r2SCAN meta-GGA run on La4NiPdN4 (Cmmm), +3.6% biaxial strain in the (001) plane, other dimensions held finished: energy relative to the unstrained cell = 36.40 meV/atom, mean in-plane stress, positive in tension = 8.668 GPa
LAK run on Ca3HfTiO7 (I4mm) finished: mean electron effective mass = 0.75 m_e
DFT (PBEsol) run on TlKIn2O2 (Cm), at 4 GPa finished: density of states within about 0.2 eV of the Fermi level = 0.124 states/eV per atom
r2SCAN meta-GGA run on TaMo7 (P4/mmm), -1.6% [110] uniaxial strain (remark: doubtful) finished: density of states within about 0.2 eV of the Fermi level = 0.473 states/eV per atom
r2SCAN+D3(BJ) run on ZrTi2Se6 (C2/m) finished: formation energy = -1.37 eV/atom
PET-OMAD-S (machine-learned potential) run on Sc4AuAg2Cd (R-3m) finished: shear modulus (Hill average) = 32.34 GPa, Young's modulus (Hill average) = 86.42 GPa, elastic constant C11 = 142.3 GPa, elastic constant C12 = 68.19 GPa, elastic constant C13 = 52.13 GPa, elastic constant C33 = 160.3 GPa
optPBE-vdW run on Ge3PO4F3 (R3) finished: formation energy = -2.04 eV/atom
r2SCAN meta-GGA run on CaTiN2 (I-42d) (remark: doubtful) finished: mean electron effective mass = 1.46 m_e
TM run on MnZn2 (P4/mmm) (remark: not the ground state) finished: density of states within about 0.2 eV of the Fermi level = 0.671 states/eV per atom, mean Fermi velocity = 4.496 10⁵ m/s, spin polarisation near the Fermi level = -49.36 %, largest spin moment on one atom = 3.011 μB
PBEsol+DMFT run on Hf2TiVO8 (C2/m) finished: largest lasting moment of a d shell in the paramagnet = 1.008 μB, largest instantaneous moment of a d shell = 1.531 μB
r2SCAN+rVV10 run on BaAg2Si (R3m) finished: formation energy = -0.16 eV/atom
r2SCAN meta-GGA run on Ca3Cd2Ge4 (C2/m) finished: mean distance from the Cd site to its 4 nearest neighbours = 2.784 Å
PET-MAD-S 1.6 (machine-learned potential) run on pyrite-type PtN2, -0.5% (111) biaxial strain finished: energy relative to the unstrained cell = 0.704 meV/atom, mean in-plane stress, positive in tension = -2.438 GPa
DFT (PBEsol) run on Mn2Fe2Pd3 (Imm2), shear strain of +6.75% between the [100] and [010] directions (remark: doubtful) finished: density of states within about 0.2 eV of the Fermi level = 0.957 states/eV per atom, spin polarisation near the Fermi level = 7.45 %, largest spin moment on one atom = 2.495 μB, energy relative to the unstrained cell = 20.52 meV/atom, shear stress = 7.698 GPa
SevenNet-l3i5 (machine-learned potential) run on CdHfO3 (R-3), at 6 GPa finished: volume = 13.0 Å³/atom
MEAM (force field) run on Ni2Co7 (Immm), +2% (100) biaxial strain finished: energy relative to the unstrained cell = 9.313 meV/atom, mean in-plane stress, positive in tension = 6.612 GPa
DFT-LDA run on CdF2, two-dimensional crystal finished: ionization energy = 9.02 eV
r2SCAN meta-GGA run on Hf2Co4MgZn (Amm2) finished: density of states within about 0.2 eV of the Fermi level = 0.328 states/eV per atom
r2SCAN meta-GGA run on K3Tl2Br5 (I4/mmm) finished: calculated band gap = 3.08 eV
r2SCAN+rVV10 run on Ge (P43212) finished: mean electron effective mass = 0.10 m_e; vs measured: Ge (Fd-3m): electron mass 0.08 m_e (smallest effective mass)
DFT (PBEsol) run on SrPbIn2Al2Te8 (P422) finished: lowest optical phonon at the zone centre (negative if imaginary) = 30.45 cm⁻¹
PET-MAD-S 1.6 (machine-learned potential) run on Rb2Zn2PAs (P3m1) finished: volume = 29.2 Å³/atom
PET-OMat-S (machine-learned potential) run on CaCuBi (P4/nmm) finished: bulk modulus = 44 GPa
r2SCAN meta-GGA run on Mn2N (P-31m), UUD spin structure finished: net magnetic moment = 0.68 μB/atom
vdW-DF-cx run on NbRuMo4 (Cmmm) finished: volume = 15.4 Å³/atom
DFT (PBEsol) run on Sr4Zr3SnO12 (P4/mmm), 2 GPa finished: volume = 13.8 Å³/atom
DFT (PBEsol) run on Hg2PbSiAs4 (I-42m) finished: volume = 26.8 Å³/atom
PET-OMat-S (machine-learned potential) run on MnPt5 (Amm2) finished: bulk modulus = 173 GPa
DFT (PBEsol) run on Cd2Sn2Se3Te (P4mm) finished: formation energy = -0.39 eV/atom
DFT-LDA run on ScNbO4 (Cmmm) finished: hole mass (harmonic mean over directions) = 2.061 m_e, shear modulus (Hill average) = 93.59 GPa, Young's modulus (Hill average) = 245.8 GPa, Poisson's ratio (Hill average) = 0.313, longitudinal speed of sound in a polycrystal = 8.415 km/s
rev-vdW-DF2 run on CrPTe3 (C2/m), -1% biaxial strain in the (001) plane finished: density of states within about 0.2 eV of the Fermi level = 0.361 states/eV per atom, spin polarisation near the Fermi level = -3.20 %, largest spin moment on one atom = 2.802 μB, energy relative to the unstrained cell = 1.619 meV/atom, mean in-plane stress, positive in tension = -0.993 GPa
PET-MAD-S 1.6+D3(BJ) (machine-learned potential) run on ZnS (P63mc), 2.5 GPa finished: volume = 18.7 Å³/atom; vs measured: ZnS (16-layer polytype, P63mc) at ambient pressure: volume 19.78 Å³/atom (diffraction)